{"compound": "Co4 Ni1 Rh1 Ru2", "space_group": "P4/mmm", "method": "HLE17", "total magnetic moment per atom [μB/atom]": 1.53}
{"compound": "C1 Te14", "space_group": "R-3m", "method": "r²SCAN+D3(BJ)", "E_onset (α = 10 μm⁻¹) [eV]": 1.184, "reflectivity R(λ = 589 nm) [%]": 45.41, "optical constant n at 589 nm": 4.145, "589 nm extinction coefficient": 1.975, "optical constant n at 193 nm": 2.061, "193 nm extinction coefficient": 1.314}
{"compound": "Al1 As1 P1 Sb1", "space_group": "Cm", "method": "GGA-PBEsol", "reflectivity R(λ = 589 nm) [%]": 55.57, "optical constant n at 589 nm": 3.869, "589 nm extinction coefficient": 3.336, "optical constant n at 193 nm": 1.008, "193 nm extinction coefficient": 2.362}
{"compound": "UAsSb", "space_group": "P4/nmm", "method": "HSE06 hybrid DFT", "remark": "doubtful: it includes the strain energy of another functional's geometry", "formation enthalpy [eV per atom]": -0.93}
{"compound": "B2 Ge1 Mg1 O6", "space_group": "R-3", "system": "at p = 4 GPa", "method": "PET-MAD-S 1.6 (machine-learned potential)", "volume [Å³ per atom]": 8.5}
{"compound": "CoNi", "space_group": "Pmma", "system": "at 20 GPa", "method": "LDA (VWN)", "electronic density of states near the Fermi level (within about 0.2 eV) [states/eV per atom]": 1.028, "Fermi-surface average of vF [10⁵ m/s]": 2.634, "spin polarization P close to the Fermi level [%]": -70.88, "largest atomic spin magnetic moment [μ_B]": 1.616, "experiment": "CoNi (Fm-3m) at ambient pressure: ordered moment = 1.8 μB (for Co, neutron diffraction)"}
{"compound": "C22H12Se2", "space_group": "P1", "method": "rVV10", "mass density [g/cm^3]": 1.866, "average nearest-neighbor distance ⟨dNN⟩ [Å]": 1.221, "lattice parameter along the a axis [Å]": 6.251, "b lattice parameter [Å]": 7.789, "lattice parameter c [Å]": 16.03, "Se-site bond length averaged over the 2 nearest neighbours [Å]": 1.913}
{"compound": "C1 Fe1 N2", "space_group": "P63/mmc", "method": "GGA-PBEsol", "remark": "not the ground state", "volume [Å³ per atom]": 9.8, "experiment": "volume = 10.87 Å³/atom (293 K, diffraction)"}
{"compound": "O6 Se2 Zr1", "space_group": "P-3m1", "system": "(0001) in-plane biaxial strain of -3%", "method": "rev-vdW-DF2", "volume [Å³ per atom]": 15.8}
{"compound": "O1-NiO2", "system": "+1.5% [0001] uniaxial strain", "method": "HSE06+D3", "lattice parameter along the a axis [Å]": 2.759, "mass density [g/cm^3]": 4.904, "average nearest-neighbor distance ⟨dNN⟩ [Å]": 1.846, "shortest O–X distance (X in the first shell) [Å]": 1.846, "d_max from O to its first coordination shell [Å]": 1.846}
{"compound": "Ag3 Pt2", "space_group": "I4/mmm", "method": "DFT-LDA", "electronic density of states near the Fermi level (within about 0.2 eV) [states/eV per atom]": 0.492}
{"compound": "Fe2 In1 Zr2", "space_group": "P4/mbm", "method": "TM", "total magnetic moment per atom [μB/atom]": 0.58}
{"compound": "Cr3 Fe1 V2", "space_group": "R-3m", "method": "MACE-MPA-0 (machine-learned potential)", "remark": "without LO-TO splitting", "ω_max(Γ) [1/cm]": 296}
{"compound": "Fe1 O6 Pb2 Ta1", "space_group": "Pmm2", "method": "SCAN+rVV10", "remark": "not the ground state", "volume [Å³ per atom]": 13.0}
{"compound": "Au7 Mn1", "space_group": "I4/mmm", "method": "SevenNet-l3i5 (machine-learned potential)", "Debye temperature from elastic constants [K]": 109.4}
{"compound": "F6 Ni1 Tl2", "space_group": "P-3m1", "method": "LAK", "calculated band gap [eV]": 1.26}
{"compound": "F1 O3 Pb2 Sc1", "space_group": "P4/nmm", "method": "WC", "electron effective mass [mₑ]": 0.43}
{"compound": "Pb7SnSe8", "space_group": "Fm-3m", "system": "+1% biaxial strain in the (001) plane, other dimensions held", "method": "PET-MAD-S 1.6 (machine-learned potential)", "E(ε) − E(0) [meV per atom]": 2.327, "average in-plane stress (tensile positive) [GPa]": 1.213}
{"compound": "Ge1 Mg2 Si1 Sr2", "space_group": "P21/m", "method": "r2SCAN meta-GGA", "formation enthalpy [eV per atom]": -0.56}
{"compound": "ε-Fe3N", "system": "up-down-up-down spin configuration", "method": "HSE06 hybrid DFT", "largest atomic spin magnetic moment [μ_B]": 2.803, "experiment": "Fe3N (P6322): ordered moment = 2 μB (powder, for Fe, SQUID magnetometry)"}
{"compound": "As3 Mg2 Ni10 P1", "space_group": "C2", "method": "HSEsol", "volume [Å³ per atom]": 12.5}
{"compound": "CaPb2S3", "space_group": "I4/mmm", "method": "HSE06 hybrid DFT", "volume [Å³ per atom]": 25.6}
{"compound": "Ba2 Nb1 O6 Tl1", "space_group": "R-3", "system": "-0.8% [0001] uniaxial strain", "method": "HSE06 hybrid DFT", "calculated band gap [eV]": 3.71}
{"compound": "Ba3 Ca1 O8 Pb2", "space_group": "P-3m1", "method": "GGA-PBEsol", "lowest zone-center optical phonon frequency (negative if imaginary) [1/cm]": -119.8}
{"compound": "Na3CrH6", "space_group": "C2/m", "system": "-1.5% biaxial strain in the (001) plane", "method": "HSE06 hybrid DFT", "E_onset (α = 10 μm⁻¹) [eV]": 5.338, "reflectivity R(λ = 589 nm) [%]": 7.997, "optical constant n at 589 nm": 1.789, "589 nm extinction coefficient": 0.000, "optical constant n at 193 nm": 2.043, "193 nm extinction coefficient": 1.241}
{"compound": "Al2 Ga1 In1 N4", "space_group": "C2/m", "system": "in the unit cell of ScInAl2N4", "method": "r2SCAN meta-GGA", "Debye temperature from elastic constants [K]": 682.1}
{"compound": "Cl6 Ga1 Ru1", "space_group": "R-3", "system": "(0001) in-plane biaxial strain of +3%", "method": "GGA-PBEsol", "volume [Å³ per atom]": 21.0}
{"compound": "In2 O6 Sr3", "space_group": "I4/mmm", "system": "(001) in-plane biaxial strain of -1.5%", "method": "HLE16", "directional harmonic mean hole mass ⟨1/mh*⟩⁻¹ [mₑ]": 1.421}
{"compound": "C15H26O3S", "space_group": "P1", "method": "sX-LDA", "calculated band gap [eV]": 5.42}
{"compound": "C5 Si3 Ta1 W1", "space_group": "P3m1", "method": "GGA-PBEsol", "formation enthalpy [eV per atom]": 0.05}
{"compound": "Sb2 Y1", "space_group": "P4/nmm", "method": "GGA-PBEsol", "formation enthalpy [eV per atom]": -0.74}
{"compound": "ordered Ag2In0.5Ga2.5", "space_group": "Cm", "method": "PET-OMat-S (machine-learned potential)", "volume [Å³ per atom]": 20.2}